{"compound": "AgGa4InSSe4Te3", "space_group": "Cm, No. 8", "method": "SevenNet-0 (machine-learned potential)", "isotropic shear modulus μ (Hill approximation) [GPa]": 11.71, "E_Hill [GPa]": 30.91, "highest Γ-point phonon frequency of the simulation cell [1/cm]": 256.0, "ΔH_mix relative to AgInGa4S4Se4 (P-42m) and AgInGa4Te4Se4 (P-42m) [meV per atom]": 0.503, "VRH Poisson's ratio": 0.319, "vL (polycrystal) [km/s]": 2.928}
{"compound": "BGaLi2S4", "space_group": "I-4, No. 82", "method": "BLYP", "calculated bandgap [eV]": 3.24}
{"compound": "Ca2MgCo2", "space_group": "Immm", "method": "PBEsol", "bulk modulus B [GPa]": 56}
{"compound": "BLaNRh", "space_group": "P4/nmm, No. 129", "method": "r2SCAN", "density of states within about 0.2 eV of the Fermi energy [states/eV per atom]": 0.201}
{"compound": "rock-salt zinc oxide", "space_group": "Fm-3m, No. 225", "system": "+3.6% shear deformation between [110] and [001]", "method": "GLLB-SC", "calculated bandgap [eV]": 2.19, "experiment": "unstrained ZnO (P63mc): band gap = 3.4 eV"}
{"compound": "HgS3TeZn3", "space_group": "R3m, No. 160", "method": "HSE06", "cell volume per atom [A^3/atom]": 23.4}
{"compound": "HfSnO4", "space_group": "Cmmm", "system": "-1.5% biaxial strain in the (001) plane", "method": "HSE06", "calculated bandgap [eV]": 4.25}
{"compound": "intermetallic IrPt4", "space_group": "I4/m, No. 87", "system": "+1% strain applied along the [110] axis", "method": "MS-PBEl", "cell volume per atom [A^3/atom]": 14.7}
{"compound": "BrKO6Pd", "space_group": "P312, No. 149", "method": "r2SCAN", "heat of formation [eV/atom]": -0.32}
{"compound": "intermetallic Pd3Al", "space_group": "Pm-3m, No. 221", "method": "PBEsol+DMFT", "largest screened d-shell local moment in the paramagnetic phase [μB]": 0.043, "largest instantaneous d-shell moment m_inst [μB]": 0.697, "quasi-particle mass in units of the bare band mass": 1.065}
{"compound": "Pb3Se3SnTe", "space_group": "R3m, No. 160", "system": "-3% equibiaxial strain in (0001), other strain components zero", "method": "PBEsol", "energy relative to the unstrained structure [meV per atom]": 19.37, "mean in-plane normal stress in the tension-positive convention [GPa]": -3.809}
{"compound": "SrPb3O4", "space_group": "Pm", "method": "HSE06", "electron band mass [m₀]": 0.35}